Simulation summary

Within HSE06+D3(BJ), TaPt2S3Se3 (space group P3m1) is found to have a calculated E_gap of 0.00 eV.

Within LDA, SnGeSi4N8 (space group I-4) is found to have a calculated E_gap of 2.71 eV.

Within HSE06, L12 SnPd₃ (+3% biaxial strain in (111), no Poisson relaxation) is found to have a calculated E_gap of 0.00 eV.

Within SCAN, Cs2ZnCdAs2 (space group P-4m2) is found to have a calculated E_gap of 0.16 eV.

Within PBEsol, rhombohedral RhNaF₆ (space group R3̄) (+0.5% biaxial strain parallel to (0001)) is found to have a calculated E_gap of 0.00 eV.

tetragonal Mn₂RuV (space group P4/mmm) was studied in vdW-DF-cx (remark: not the ground state), where its calculated E_gap equals 0.00 eV.

trigonal MnN₂S₂ (space group P3̄m1) was studied in PBEsol (remark: doubtful: the gap is so narrow that the bands may be crossed or inverted), where its calculated E_gap equals 0.06 eV.

trigonal TiZr₂S₂Se₄ (space group P3m1) (-1% biaxial strain parallel to (0001)) was studied in rVV10, where its calculated E_gap equals 0.00 eV.

tetragonal AuCs₂H₅ (space group I4mm) (-3% biaxial strain parallel to (001)) was studied in r2SCAN, where its calculated E_gap equals 1.57 eV.

Within HISS, trigonal Al₃Cu₂Ru (space group P3̄m1) is found to have a calculated E_gap of 0.00 eV.

rhombohedral Ga₆InSb₅As₂ (space group R3m) was studied in AM05, where its calculated E_gap equals 0.00 eV.

Within PBEsol+SOC, tetragonal MnSrSb₂ (space group P4/nmm) is found to have a calculated E_gap of 0.00 eV.

Within HISS, triclinic C₁₁H₁₇NO₃ (space group P1) is found to have a calculated E_gap of 6.36 eV.

Within SOGGA, trigonal Sn₆Ge₅Si₅ (space group P3m1) (+2% biaxial strain parallel to (0001)) is found to have a calculated E_gap of 0.00 eV.

triclinic C₂₆H₁₂F₆P₂S₄ (space group P1̄) was studied in r2SCANh, where its calculated E_gap equals 1.71 eV.

rock salt SrO was studied in HSE06, where its calculated E_gap equals 4.75 eV. As measured, it has a band gap of 5.77 eV.

double perovskite WCa₃O₆ (at a pressure of 3 GPa) was studied in RS-DDH, where its calculated E_gap equals 5.34 eV. Measurements on WCa3O6 (P21/c) at ambient pressure find a band gap of 3.6 eV (powder, diffuse reflectance).

monoclinic C₁₀H₈I₂N₂Pt (space group C2/c) was studied in HISS+SOC, where its calculated E_gap equals 2.61 eV.

Within PBEsol, tetragonal NiPdPt₂Co₂ (space group P4mm) (+1.5% biaxial strain parallel to (001)) is found to have a calculated E_gap of 0.00 eV.

Within DSH, rhombohedral WSc₆O₁₂ (space group R3̄) (-2.4% biaxial strain parallel to (0001)) is found to have a calculated E_gap of 5.53 eV.

Within HSE06, HfWO4 (space group P4/nmm) is found to have a calculated E_gap of 0.00 eV.

C12H16CdN2S8 (space group C2/m) (+1.6% biaxial strain in the (010) plane, other dimensions held) was studied in HSE06+D3(BJ), where its calculated E_gap equals 2.39 eV.

Within SOGGA, Fe7Mn3 (space group P3m1) is found to have a calculated E_gap of 0.00 eV.

monoclinic GeSe₃ (space group P2₁/m) (-1.6% biaxial strain parallel to (001)) was studied in r2SCAN+rVV10, where its calculated E_gap equals 0.00 eV. When GeSe3 (amorphous) is measured, the optical gap is 2.04 eV (film, evaporated, as-deposited, Tauc plot).